Simulation summary

| Compound | Symmetry | System | Theory | Remark | Result | measured |
|---|---|---|---|---|---|---|
| TiTaNbAl | F-43m | - | LDA | without LO-TO splitting | maximum zone-center phonon frequency (no LO-TO splitting) 313 cm⁻¹ | - |
| AgZnAlS3 | Cm | - | GGA-PBEsol | - | volume per atom 20.2 A^3/atom | - |
| LiTaTe2 | P63/mmc | - | PET-OMat-S (machine-learned potential) | without LO-TO splitting | maximum zone-center phonon frequency (no LO-TO splitting) 275 cm⁻¹ | - |
| Rb2Ca2H4ClF | I4/mmm | - | r²SCAN | - | formation enthalpy -1.36 eV/atom | - |
| K2MgGeSe4 | I-42m | - | GGA-PBEsol | - | low-frequency dielectric constant 8.9 | - |
| YPdCdGe2 | I-4m2 | - | MACE-MPA-0 (machine-learned potential) | without LO-TO splitting | maximum zone-center phonon frequency (no LO-TO splitting) 250 cm⁻¹ | - |
| AlRhPdZn | F-43m | - | r2SCAN+rVV10 | - | formation enthalpy -0.80 eV/atom | - |
| AuAlS2 | R-3m | - | PBEsol on HSE06 bands + spin-orbit coupling | - | 300 K ab-plane hole mobility μh 47.80 cm2/V·s; hole mobility parallel to c at room temperature 52.32 cm2/V·s; average hole mobility in the strained plane at room temperature 47.80 cm2/V·s; mobility of holes along the normal to the strained plane at room temperature 52.32 cm2/V·s | - |
| Cu2NiSiO4 | P2/m | +0.8% uniaxial deformation along [001] | GGA-PBEsol | - | volume per atom 9.9 A^3/atom | - |
| B19 TiPd | - | - | r²SCAN | without LO-TO splitting | maximum zone-center phonon frequency (no LO-TO splitting) 244 cm⁻¹ | - |
| TiNiSi | P-62m | - | SCAN+rVV10 | - | volume per atom 12.8 A^3/atom | TiNiSi (Pnma): volume 13.19 Å³/atom (diffraction) |
| Mg2SeTe | R-3m | - | r²SCAN | - | formation enthalpy -1.19 eV/atom | - |